Calculated properties

PET-OMat-S (machine-learned potential) gives Zr2AuGa (space group Pmm2) an E_f of -0.50 eV per atom.
B1WC gives chalcopyrite silver aluminium diselenide a calculated band gap of 2.22 eV. As measured, it has a band gap of 2.55 eV.